First-principles data

Compound & Symmetry & Case & Functional & Remark & Theoretical band gap [eV] & expt. \\
\hline
Tl$_{3}$Yb (111) surface & Pm$\bar{3}$m, No. 221 & 8.2 Å film & DFT-PBEsol & 4f levels left out & 0.00 & - \\
Ti2TeSe6 & C2/m & - & HSE12 & - & 0.65 & - \\
Ga$_{2}$Rh$_{2}$Sr (100) surface & I4/mmm, No. 139 & 8.6 Å film & HISS+SOC & - & 0.00 & - \\
BiO$_{3}$Sc & Pnma, No. 62 & - & DFT-PBEsol & - & 2.82 & - \\
GeRu$_{2}$Sn & P4/mmm, No. 123 & - & v2-sregTM & - & 0.00 & - \\
Cu$_{2}$PbSe$_{4}$Zn & Fmm2, No. 42 & - & DFT (r2SCAN) & - & 0.00 & - \\
As$_{4}$S$_{5}$Te & Cm, No. 8 & - & TPSSh & - & 1.27 & - \\
CoCu$_{5}$Ni$_{6}$Pt$_{2}$ & Cm, No. 8 & - & DFT-PBEsol & - & 0.00 & - \\
BaCd$_{2}$Cs$_{2}$O$_{4}$ (010) surface & C2/m, No. 12 & 5.9 Å film & hybrid DFT (HSE06) & - & 2.83 & - \\
CoPt3Ni2 & C2/m & (100) surface, 19.4 Å film & DFT (LDA) & - & 0.00 & - \\
NbO$_{4}$Sc (110) surface & C2/c, No. 15 & 9.0 Å film & r2SCAN+D3(BJ) & - & 3.56 & NbO4Sc (P2/c): optical gap = 4.8 eV (from a fit with excitons, not a Tauc plot, at room temperature, by diffuse reflectance, on a powder) \\
Cu$_{2}$LiP$_{2}$Y (10$\bar{1}$0) surface & P$\bar{3}$m1, No. 164 & 13.6 Å film & DFT (r2SCAN) & - & 0.00 & - \\
Pb4CdS5 & I4/m & (001) surface, 5.9 Å film & hybrid DFT (HSE06) & - & 2.47 & - \\
Ag$_{8}$Ca$_{3}$Ge$_{6}$Sc$_{2}$Sr & Fmm2, No. 42 & - & hybrid DFT (HSE06) & - & 0.00 & - \\
Sb$_{3}$Se$_{4}$ & R$\bar{3}$m, No. 166 & - & HSE06+D3(BJ) & - & 0.00 & - \\
GePtSe & Pca2$_{1}$, No. 29 & - & r2SCAN0 & - & 1.85 & - \\
CsMgBi & P4/nmm & (100) surface, 5.0 Å film & BLYP+D3(BJ) & - & 1.20 & - \\
GeO$_{8}$Sn$_{3}$ & Immm, No. 71 & - & DFT (LDA) & - & 0.80 & - \\
H$_{3}$NaO$_{3}$Zn (110) surface & P4$_{2}$bc, No. 106 & 7.6 Å film & hybrid DFT (HSE06) & - & 4.94 & - \\
CoCu$_{2}$ (001) surface & P2/m, No. 10 & 18.5 Å film & DFT-PBEsol & - & 0.00 & - \\
SSeW & Cm, No. 8 & - & GFN1-xTB (tight binding) & doubtful: it relaxed to a cell whose proportions differ from the given one's by over 8% & 1.53 & SSeW (P3m1): optical gap = 1.84 eV (film, 1 layer, photoluminescence band centre) \\
CdMgSe$_{2}$ & R$\bar{3}$m, No. 166 & - & HSEsol & - & 1.37 & - \\
CSn & P2/m, No. 10 & - & DFT-PBEsol & doubtful: it relaxed to a cell whose proportions differ from the given one's by over 8% & 0.00 & - \\
Al$_{2}$In$_{2}$PSb$_{3}$ (010) surface & Cm, No. 8 & 4.4 Å film & DFT-PBEsol & - & 1.43 & - \\
Nb$_{2}$Ru$_{5}$Ta (100) surface & Pbam, No. 55 & 8.1 Å film & hybrid DFT (HSE06) & - & 0.00 & - \\
AuBaSbSe$_{3}$ (010) surface & P2$_{1}$/m, No. 11 & 8.1 Å film & hybrid DFT (HSE06) & - & 1.77 & - \\
ClOSc & Pmmn, No. 59 & free-standing 2D crystal, 3 layers & SG4 & - & 4.23 & - \\
HgC$_{4}$N$_{2}$H$_{4}$Br$_{2}$ (100) surface & C2/m, No. 12 & 6.0 Å film & DFT (r2SCAN) & doubtful & 2.07 & - \\
AsB$_{10}$N$_{8}$P & C222, No. 21 & - & hybrid DFT (HSE06) & - & 0.96 & - \\
Fe2MnGeN & I4/mcm & - & v2-sregTM & - & 0.00 & - \\
CuRhSi$_{2}$Zr (100) surface & I$\bar{4}$m2, No. 119 & 3.7 Å film & DFT (r2SCAN) & - & 0.00 & - \\
Al$_{4}$As$_{2}$PSb (100) surface & I$\bar{4}$2m, No. 121 & 11.5 Å film & hybrid DFT (HSE06) & - & 0.85 & - \\